Simulation summary

When Cl (space group Cmce) is calculated with HSE06+D3, the theoretical smallest direct gap is 4.405 eV. We ran TPSSh on Sn2TiGe3Se12 (space group P1) and found that its theoretical smallest direct gap is 1.679 eV. We ran HSE06 on Sr2GeO4 (space group P21/c) and found that its theoretical smallest direct gap is 5.501 eV. When Sc2CdCs4Cl12 (space group R-3m) ([11-20]–[1-100] shear strain: +3.38%) is calculated with DD-r2SCANH, the theoretical smallest direct gap is 6.685 eV. When elemental sulfur (S) (space group P3_221) (uniaxial strain ε = +0.5% along [0001]) is calculated with HSE06+D3, the theoretical smallest direct gap is 3.594 eV, the strain energy is 0.260 meV atom⁻¹ and the uniaxial stress (+ tensile, − compressive) is 0.666 GPa. We ran r2SCAN on Bi2AsSe2 (space group C2/m) and found that its theoretical smallest direct gap is 0.378 eV. We ran r2SCAN on TiSi3O8 (space group P2/m) (under biaxial strain of +1.5% in the (001) plane, other dimensions fixed) and found that its theoretical smallest direct gap is 1.590 eV. We ran DD-PBE0 on CBrN (space group P4/nmm) (at 1 gigapascals) and found that its theoretical smallest direct gap is 8.643 eV. When cadmium monosulfide (CdS) (space group R3m) is calculated with SOGGA, the theoretical smallest direct gap is 1.103 eV. Experimentally, CdS (P63mc) has a band gap of 2.41 eV. We ran HSE06 on rhombohedral MoLu6O12 (in the Y6MoO12 lattice) and found that its theoretical smallest direct gap is 3.794 eV. When Bi4HgZnRb4Cs4 (space group C2/m) (at 0.5 gigapascals) is calculated with HSE06, the theoretical smallest direct gap is 0.916 eV. We ran HSE06 on Zn4CdS2Se3 (space group R3m) (+1.2% (0001) biaxial strain) and found that its theoretical smallest direct gap is 2.320 eV, its strain energy is 2.189 meV atom⁻¹ and its mean in-plane stress σ_∥ (positive = tensile) is 1.488 GPa. When orthorhombic barium metatitanate is calculated with PBEsol, the theoretical smallest direct gap is 2.457 eV. Experiment gives BaTiO3 (tetragonal, P4mm) a smallest direct gap of 3.05 eV (single crystal, 298 K, from k^2 extrapolation, optical absorption edge). When Na2H4InO4Br (space group P4/nmm) (in the Na2H4InO4Cl lattice) is calculated with DD-RSH-CAM, the theoretical smallest direct gap is 6.978 eV. When CH6F6N3As (space group R-3m) (at 6 gigapascals) is calculated with HSE06+D3(BJ), the theoretical smallest direct gap is 5.229 eV. We ran PBEsol on Zn3Mg4O7 (space group R-3m) (ordered, space group R-3m, 29% unlike pairs) and found that its theoretical smallest direct gap is 2.350 eV. When C16H11BrO (space group P2_1/c) (at 3 gigapascals) is calculated with HSE06+D3, the theoretical smallest direct gap is 2.498 eV and the directionally averaged hole effective mass (harmonic mean) is 2.537 m_e. We ran HSE06 on Ga8P4As3Sb (space group P3m1) (uniaxial strain ε = +1% along [11-20]) and found that its theoretical smallest direct gap is 0.302 eV. We ran revPBE0 on BaAs3 (space group P2_1/c) and found that its theoretical smallest direct gap is 2.556 eV and its median ħω of optical transitions is 4.867 eV. When C4H10N12O8 (space group C2/c) (at 1.5 GPa) is calculated with r2SCAN+D3(BJ), the theoretical smallest direct gap is 3.569 eV. We ran GW (G0W0 from r2SCAN) on Ga5In2P6Sb (space group R3m) and found that its theoretical smallest direct gap is 0.923 eV. We ran HSE06 on brownmillerite barium indium oxide (uniaxial strain ε = +2% along [010]) and found that its theoretical smallest direct gap is 2.204 eV. As measured, Ba2In2O5 (Ima2) has an optical gap of 2.94 eV (at an unstated temperature, by diffuse reflectance spectroscopy, on a polycrystal). We ran HSE06+D3(BJ) on C16H22Br6F2As2Sn (space group P-1) and found that its theoretical smallest direct gap is 3.060 eV, its directionally averaged hole effective mass (harmonic mean) is 4.433 m_e, its G_VRH is 3.05 GPa, its aggregate Young's modulus Y (VRH) is 8.18 GPa and its Poisson's ratio (Hill) is 0.341. We ran HSE06 on AsTlF6 (space group R-3) and found that its theoretical smallest direct gap is 2.721 eV. When C12H10Cl2HgN2O4 (space group P-1) (at 1.5 gigapascals) is calculated with r2SCAN+D3(BJ), the theoretical smallest direct gap is 2.272 eV. We ran TASK on C4Cl3CoO4Pb (space group R3) and found that its theoretical smallest direct gap is 2.398 eV. We ran HSE12s on Hg3S2Se (space group R3m) and found that its theoretical smallest direct gap is 0.166 eV. When Ga5AsSb4 (space group I-4) is calculated with PBEsol (remark: doubtful: the gap is so narrow that the bands may be crossed or inverted), the theoretical smallest direct gap is 0.059 eV. Experimentally, GaAs0.2Sb0.8 (alloy, F-43m) has a band gap of 0.68 eV (polycrystal, 300 K, optical). When Ti2InYO7 (space group Imma) is calculated with r2SCAN-L, the theoretical smallest direct gap is 1.777 eV. We ran HSE06 on Sr2Ga2Se5 (space group Ima2) and found that its theoretical smallest direct gap is 0.885 eV. We ran rev-vdW-DF2 on stannic selenide (SnSe2) (space group R-3m) (remark: doubtful: the gap is so narrow that the bands may be crossed or inverted) and found that its theoretical smallest direct gap is 0.272 eV. In the lab, SnSe2 (CdI2 type, P-3m1) shows a smallest direct gap of 1.62 eV (single crystal, 300 K, forbidden direct transitions, optical absorption edge). When Zn3Hg2Cd3S8 (space group P3m1) (uniaxial strain ε = -1% along [0001]) is calculated with HSE06, the theoretical smallest direct gap is 1.648 eV.